How well do first-principles methods describe Cs3CuTeS9 (Cmce)?

Volume
- calculated, r²SCAN+rVV10: 29.18 Å³/atom
- measured: 29.61 Å³/atom (diffraction)